1. Sb2SSeTe, sheet, +4.5% biaxial strain in its plane: r2SCAN+D3(BJ) E(ε) − E(0) 30.65 meV per atom, mean in-plane stress (σxx + σyy)/2 (negative in compression) 3.703 N/m
2. In2GaAlO6 in P-6m2, uniaxial [0001] strain of -0.8%: PBEsol+D3(BJ) electron band mass 0.21 m_0
3. MgPr4Ni in F-43m: DFT-PBE volume per atom 29.5 Å³/atom
4. CuSbS2 in Pnma: B3LYP calculated electronic band gap 1.99 eV; vs lab value: optical gap = 1.5 eV (surface oxidised to antimony oxide, optical measurements)
5. Sb2Ge2Se2S3 in P3m1: r2SCAN+rVV10 electron band mass 0.19 m_0
6. KBBF (KBe2BO3F2), (0001) in-plane biaxial strain of -2.25%: PET-MAD-S 1.6 (machine-learned potential) volume per atom 11.6 Å³/atom; vs lab value: unstrained KBe2BO3F2 (R32): volume = 11.78 Å³/atom (diffraction)
7. wurtzite AlAs, fixed GaAs cell: DFT (LDA) c33 157.1 GPa, c44 33.81 GPa, Poisson's ratio from the Hill-averaged bulk and shear moduli 0.269, polycrystalline P-wave velocity 5.877 km/s, transverse wave speed cT in a polycrystalline solid 3.304 km/s, Debye temperature derived from elastic moduli 389.5 K; vs lab value: unstrained AlAs (F-43m): longitudinal speed of sound = 5.7 km/s (approximate, derived from GaAs/AlAs superlattice line frequencies with elastic model, along growth axis, Raman folded acoustic phonons); unstrained AlAs (sphalerite, F-43m): Debye temperature = 417 K; unstrained AlAs (zincblende, F-43m): Poisson's ratio = 0.3
8. W2S3Se, freestanding sheet: HSE03 calculated electronic band gap 2.21 eV
9. W2NiP3 in C2/m: DFT-PBE E_form -0.42 eV per atom
10. GeSi8C in Imm2, +2.25% [010]/[100] shear strain: GFN1-xTB (tight binding) E(ε) − E(0) 1.129 meV per atom, shear stress τ 0.820 GPa
11. ZrMoN2 in P-3m1: DFT-PBEsol density of electronic states g(E) within roughly 0.2 eV on either side of the Fermi level 0.356 states/eV per atom
12. Hf4Zr3Sn in Pmm2: DFT (LDA) density of electronic states g(E) within roughly 0.2 eV on either side of the Fermi level 0.912 states/eV per atom
13. Hf3SiO8 in Immm, +1.6% [010] uniaxial strain, lateral dimensions fixed: DFT-PBE calculated electronic band gap 2.71 eV
14. GeSi2O6 in C222, (001) in-plane biaxial strain of -2.4%: CHGNet 0.3.0 (machine-learned potential) volume per atom 14.7 Å³/atom
15. Ca2Mg2OF6 in Pmmn, under biaxial strain of +2% in the (001) plane, other dimensions fixed: MACE-MPA-0 (machine-learned potential) E(ε) − E(0) 5.070 meV per atom, mean in-plane stress (negative in compression) 2.949 GPa
16. HfSeTe, freestanding sheet: DFT (LDA) (remark: doubtful: the gap is so narrow that the bands may be inverted) electron band mass 0.35 m_0
17. RbSn2P3O12 in R-3, uniaxial [0001] strain of +1.6%: DFT-r2SCAN average transverse strain -0.576 %
18. ZnCd3O4 in I4mm: rVV10 volume per atom 13.8 Å³/atom
19. ScIn2GaO6 in R3, (0001) in-plane biaxial strain of +1.5%: DFT-PBE unit cell dimension a 5.472 Å, c 14.19 Å, density ρ 5.963 g/cc, average distance from each atom to its closest neighbor 2.065 Å, shortest bond length from O to its first coordination sphere 2.002 Å, distance from O to its farthest first-shell neighbor 2.305 Å
20. Ga3AsSb2 in I-4m2: PBEsol+D3(BJ) volume per atom 26.2 Å³/atom
21. Tm5Mn6Co13C6 in P6/mmm: DFT-PBE unit cell dimension a 5.011 Å, c 16.30 Å
22. MnB3O6 in Ibam: PBE+U E_form -2.45 eV per atom
23. SrCaHf2O6 in Imm2: DFT-r2SCAN (remark: doubtful) volume per atom 13.2 Å³/atom
24. PX-phase PbTiO3, (110) in-plane biaxial strain of -1.5%: DFT-PBE c 3.737 Å, density ρ 6.704 g/cc, average distance from each atom to its closest neighbor 1.924 Å, shortest bond length from Ti to its first coordination sphere 1.772 Å, distance from Ti to its farthest first-shell neighbor 1.943 Å, strain component in the direction normal to (110) 1.231 %; vs lab value: unstrained PbTiO3 (I4/m): a = 12.385, c = 3.82 Å (293 K, synchrotron powder diffraction); unstrained PbTiO3 (P4mm): density = 7.9 g/cm³ (single crystal)
25. Hf3NbN4 in Cmmm: optB88-vdW (remark: doubtful: it includes the strain energy of another functional's geometry) E_form -1.84 eV per atom
26. rutile FeF2 in P42/mnm: DFT-r2SCAN transverse wave speed cT in a polycrystalline solid 2.837 km/s, Debye temperature derived from elastic moduli 415.5 K; vs lab value: Debye temperature = 298 K
27. VW2MoSi8 in P2/m: WC density of electronic states g(E) within roughly 0.4 eV on either side of the Fermi level 0.251 states/eV per atom
28. LiBiO3 in R-3c, -1% biaxial strain in the (0001) plane: DFT-PBE strain component in the direction normal to (0001) 0.896 %
29. PtHg2GaPb2 in R-3m, +4.5% [0001]/[11-20] shear strain: DFT-PBE density of electronic states g(E) within roughly 0.2 eV on either side of the Fermi level 0.381 states/eV per atom, E(ε) − E(0) 2.230 meV per atom, shear stress τ 0.615 GPa
30. Nb3W3Zn4 in Amm2, -3.6% biaxial strain in the (010) plane: PET-OMat-S (machine-learned potential) volume per atom 15.2 Å³/atom
31. SnHf2CGe2 in P3m1: rev-vdW-DF2 E_form 0.18 eV per atom
32. Bi2SeTe2 in R-3m: r2SCAN+rVV10 (remark: doubtful: it includes the strain energy of another functional's geometry) E_form -0.34 eV per atom; vs lab value: formation enthalpy = -102 kJ/mol, or -0.211 eV per atom (at 298 K, by electromotive force measurements)